DFT results

B20 rhenium monosilicide was studied in HSEsol, where its calculated band gap equals 0.00 eV. Measurements on it find a band gap of 0 eV (FeSi type, a metal, no gap). FSiSr (R-3m) was studied in DFT (PBEsol), where its calculated smallest direct gap equals 1.216 eV. MnCoTe (F-43m) (-1.5% uniaxial strain along [111]) was studied in DFT (LDA), where its density of states within about 0.2 eV of the Fermi level equals 0.460 states/eV per atom, its mean Fermi velocity equals 4.169 10⁵ m/s, its spin polarisation near the Fermi level equals 99.99 % and its largest spin moment on one atom equals 3.315 μB. Within DFT (PBEsol), CaGa2N4Si (I-42m) is found to have a lowest optical phonon at the zone centre (negative if imaginary) of 191.9 cm⁻¹, a mean electronic relative permittivity of 5.852, a long-wavelength refractive index (mean over directions) of 2.419 and a birefringence (extraordinary less ordinary index) of -0.045. InAl2PAs2 (Immm) was studied in hybrid DFT (HSE06), where its lowest optical phonon at the zone centre (negative if imaginary) equals 83.94 cm⁻¹. CdPb4Se2Te3 (R3m) was studied in HISS, where its volume equals 30.8 Å³/atom. Cu2InMg3 (P4/mmm) (-0.75% biaxial strain in the (001) plane) was studied in hybrid DFT (HSE06) (remark: doubtful: this method may have relaxed the cell to another structure than the given one), where its lowest optical phonon at the zone centre (negative if imaginary) equals 66.41 cm⁻¹. CInTa2 (R3m) was studied in DFT (r2SCAN), where its density of states within about 0.2 eV of the Fermi level equals 0.383 states/eV per atom and its mean Fermi velocity equals 5.205 10⁵ m/s. Within DFT (PBEsol), FH2K3 (I4/mmm) is found to have a static dielectric constant of 7.5. Within DFT (PBEsol), Ga6ScY2 (P6/mmm) is found to have a density of states within about 0.2 eV of the Fermi level of 0.522 states/eV per atom, a shear modulus (Hill average) of 46.50 GPa, a Young's modulus (Hill average) of 115.5 GPa, an elastic constant C11 of 189.0 GPa, an elastic constant C12 of 50.86 GPa and an elastic constant C13 of 61.48 GPa. Within DFT (r2SCAN), Pt4SiSn3Ti4 (Amm2) (remark: without LO-TO splitting) is found to have a highest zone-center phonon of 316 cm-1. hafnium tungstate (P-3m1) was studied in r²SCAN+D3(BJ), where its formation energy equals -2.67 eV/atom. Within DFT (PBEsol), Ca2GaIrN (P4/mmm) is found to have a volume of 18.5 Å³/atom. Al3AsP2 (P3m1) was studied in GFN1-xTB (tight binding), where its elastic constant C44 equals 29.73 GPa, its Poisson's ratio (Hill average) equals 0.287, its Vickers hardness (empirical estimate) equals 5.200 GPa, its longitudinal speed of sound in a polycrystal equals 6.407 km/s, its transverse speed of sound in a polycrystal equals 3.501 km/s and its elastic Debye temperature equals 418.3 K. Within PET-OMat-S (machine-learned potential), RbYS2 (P63/mmc) is found to have a lowest optical phonon at the zone centre (negative if imaginary) of 43.59 cm⁻¹. Within DFT (r2SCAN), AlPO4 (P21) (+1.2% biaxial strain in the (001) plane) is found to have a volume of 15.6 Å³/atom. Measurements on unstrained AlPO4 (P3221) find a volume of 12.88 Å³/atom (298 K, diffraction). KScTe2 (R-3m) was studied in r²SCAN+D3(BJ)-ATM, where its lowest optical phonon at the zone centre (negative if imaginary) equals 94.77 cm⁻¹, its mean electronic relative permittivity equals 7.118 and its long-wavelength refractive index (mean over directions) equals 2.668. Within DFT (r2SCAN), Ge2LaRu (R-3m) is found to have a density of 7.812 g/cm³, a mean distance to the nearest neighbour of 2.682 Å, a lattice constant a of 4.211 Å, a lattice constant c of 15.99 Å and a mean distance from the Ru site to its 6 nearest neighbours of 2.544 Å. Within DFT (PBEsol), Ca2Cd2ZnTe5 (R3m) is found to have an electron effective mass of 0.11 m_e. ZrGe2C3 (Imm2) was studied in hybrid DFT (HSE06), where its calculated band gap equals 1.58 eV. Within SevenNet-l3i5 (machine-learned potential), Ti6VMoC4 (R3m) is found to have a bulk modulus of 177 GPa. Within DFT (r2SCAN), GeMgZr2 (P4/mmm) is found to have a volume of 19.7 Å³/atom. Within hybrid DFT (HSE06), CdCl3 (C2) is found to have a volume of 35.2 Å³/atom. Pd8STe (P-4) (-2.4% biaxial strain in the (001) plane) was studied in DFT (r2SCAN), where its lowest optical phonon at the zone centre (negative if imaginary) equals 60.29 cm⁻¹. BiCaClMg (R-3m) was studied in DFT (LDA), where its formation energy equals -1.34 eV/atom. Within rev-vdW-DF2, Ge5SSe2Te2 (I4mm) is found to have an electron effective mass of 0.21 m_e. Within r²SCAN+rVV10, Ni5PTe2 (I4/mmm) (on the lattice of Ni5AsTe2) (remark: without LO-TO splitting) is found to have a highest zone-center phonon of 318 cm-1. GeIrRuSi (Cmmm) was studied in r²SCAN+SOC (remark: doubtful: it includes the strain energy of another functional's geometry), where its formation energy equals -0.27 eV/atom. Within PBEsol+DMFT, FeMg2 (Cmcm) is found to have a largest lasting moment of a d shell in the paramagnet of 2.263 μB and a largest instantaneous moment of a d shell of 2.525 μB. Within hybrid DFT (HSE06), HfInPd2 (P4/mmm) is found to have a calculated band gap of 0.00 eV. Measurements on HfInPd2 (Heusler, Fm-3m) find a band gap of 0 eV (a metal, no gap). Within vdW-DF3-opt1, Y3ScP4 (Pm-3m) is found to have a bulk modulus of 93 GPa. Within PET-MAD-S 1.6+D3(BJ) (machine-learned potential), SrCdNBr (R-3m) is found to have a volume of 20.7 Å³/atom.